Formula	Space group	System	experiment	Method	Remark	Result
Al4Zr2C5	R-3m	Au substituting for Zr, 1 in 8	-	r2SCAN meta-GGA	-	lattice constant a 3.344 Å; lattice constant c 41.01 Å; mean distance from the doped site to its 6 nearest neighbours 2.456 Å; change in volume per atom 0.092 %
O1 P3 S4 Sc8	R-3m	Se at the P position, 1 in 6	-	r2SCAN meta-GGA	-	lattice constant a 7.318 Å; lattice constant c 18.03 Å; mean distance from the doped site to its 6 nearest neighbours 2.665 Å; change in volume per atom 0.509 %
SrSi2-type barium silicide	-	Cd at the Si position, 6.25% Cd	-	r2SCAN meta-GGA	-	lattice constant a 6.786 Å; mean distance from the doped site to its 3 nearest neighbours 2.620 Å; change in volume per atom 2.026 %
HgSe (mercury(II) selenide)	Pmmn	-	HgSe (tiemannite, F-43m): density 8.26 g/cm³ (given as specific gravity of mineral)	DFT (PBEsol)	-	lattice constant a 4.338 Å; lattice constant b 13.58 Å; lattice constant c 6.414 Å; density 7.372 g/cm³; mean distance to the nearest neighbour 2.624 Å; shortest distance between two atoms 2.606 Å
Pt1 S7 Se1 Sn3	Cm	Sb at the S position (site 4 of 5), 1 in 14	-	r2SCAN meta-GGA	-	lattice constant a 12.79 Å; lattice constant b 7.447 Å; lattice constant c 7.385 Å; mean distance from the doped site to its 3 nearest neighbours 2.833 Å; change in volume per atom 1.632 %
Ge1 Si4 Sn3	P3m1	-	-	r2SCAN meta-GGA	-	lattice constant a 4.150 Å; lattice constant c 13.76 Å
Ag3 Ti2	I4/mmm	-	-	r2SCAN meta-GGA	-	lattice constant a 3.402 Å; lattice constant c 14.86 Å; density 8.097 g/cm³; mean distance to the nearest neighbour 2.827 Å; mean distance from Ag to its 10 nearest neighbours 2.857 Å
As5 B1 Ga2 In2	Cm	-	-	HSE06 hybrid DFT	-	lattice constant a 13.25 Å; lattice constant b 3.980 Å; lattice constant c 9.843 Å; density 5.504 g/cm³; mean distance to the nearest neighbour 2.348 Å; β of the conventional cell 118.7 °
Ir2Si	Pnma	Co substituting for Ir (site 1 of 2), 1 in 16	-	r2SCAN meta-GGA	-	lattice constant a 5.260 Å; lattice constant b 3.972 Å; lattice constant c 7.628 Å; mean distance from the doped site to its 13 nearest neighbours 2.699 Å; change in volume per atom -1.242 %
Mn1 S4 Se2 Ta2	P3m1	-	-	r²SCAN+rVV10	not the ground state	lattice constant a 3.352 Å; lattice constant c 18.97 Å
Mn1 O8 Sn1 Sr4	P4/mmm	-	-	r2SCAN meta-GGA	not the ground state	lattice constant a 3.937 Å; lattice constant c 12.54 Å
K2NiF4-type Ca2SiO4	I4/mmm	-	a = 3.564, c = 11.66 Å (α_HP); Ca2SiO4 (orthorhombic): density 2.97 g/cm³ (second of two orthorhombic forms listed)	HSE06 hybrid DFT	-	lattice constant a 3.567 Å; lattice constant c 11.62 Å; density 3.868 g/cm³; mean distance to the nearest neighbour 1.940 Å; shortest distance between two atoms 1.783 Å
NaMgSb	P4/nmm	-	a = 4.653 Å	r2SCAN meta-GGA	-	lattice constant a 4.640 Å; lattice constant c 7.641 Å
lithium niobite (LiNbO2)	-	Ir at the Li position, 12.5% Ir	-	r2SCAN meta-GGA	-	lattice constant a 2.918 Å; lattice constant c 10.80 Å; mean distance from the doped site to its 6 nearest neighbours 2.301 Å; change in volume per atom 4.586 %
Hg1 In4 P4 S1	R3m	Se at the S position, 1 in 4	-	r2SCAN meta-GGA	-	lattice constant a 4.182 Å; lattice constant c 51.42 Å; mean distance from the doped site to its 4 nearest neighbours 2.690 Å; change in volume per atom 0.550 %
Ag1 Cr2 Se4	I41/amd	-	-	DFT (PBEsol)	-	lattice constant a 7.434 Å; lattice constant c 10.50 Å
Ag1 Rh1 Te4	P2/m	-	-	r2SCAN meta-GGA	-	lattice constant a 5.297 Å; lattice constant b 4.087 Å; lattice constant c 7.516 Å
Al1 Pt2	Pnma	Zn at the Al position, 1 in 8	-	r2SCAN meta-GGA	-	lattice constant a 5.417 Å; lattice constant b 4.079 Å; lattice constant c 7.922 Å; mean distance from the doped site to its 10 nearest neighbours 2.690 Å; change in volume per atom -0.040 %
Cu1 La1 O3	R-3c	Nb at the Cu position, 1 in 8	-	r2SCAN meta-GGA	-	lattice constant a 5.545 Å; lattice constant c 13.32 Å; mean distance from the doped site to its 6 nearest neighbours 1.964 Å; change in volume per atom 3.296 %
Ag1 Pt2 Se4	I41/amd	-	-	r2SCAN meta-GGA	-	lattice constant a 7.619 Å; lattice constant c 10.76 Å
C6 Hf5 Sc1	C2/m	vanadium at the Hf position (site 1 of 3), 1 in 20	-	r2SCAN meta-GGA	-	lattice constant a 5.665 Å; lattice constant b 9.801 Å; lattice constant c 5.665 Å; mean distance from the doped site to its 6 nearest neighbours 2.223 Å; change in volume per atom -1.243 %
Ge7S2Se4Te	R3m	-	-	r2SCAN meta-GGA	-	lattice constant a 3.917 Å; lattice constant c 74.39 Å
Pb1 Sn3 Te4	Cmmm	Bi at the Sn position (site 1 of 2), 1 in 12	-	r2SCAN meta-GGA	-	lattice constant a 9.067 Å; lattice constant b 12.86 Å; lattice constant c 4.539 Å; mean distance from the doped site to its 6 nearest neighbours 3.179 Å; change in volume per atom 0.280 %
LaSbO4	C2/c	Bi substituting for La, 1 in 8	-	r2SCAN meta-GGA	-	lattice constant a 7.192 Å; lattice constant b 11.30 Å; lattice constant c 5.094 Å; mean distance from the doped site to its 8 nearest neighbours 2.557 Å; change in volume per atom -0.390 %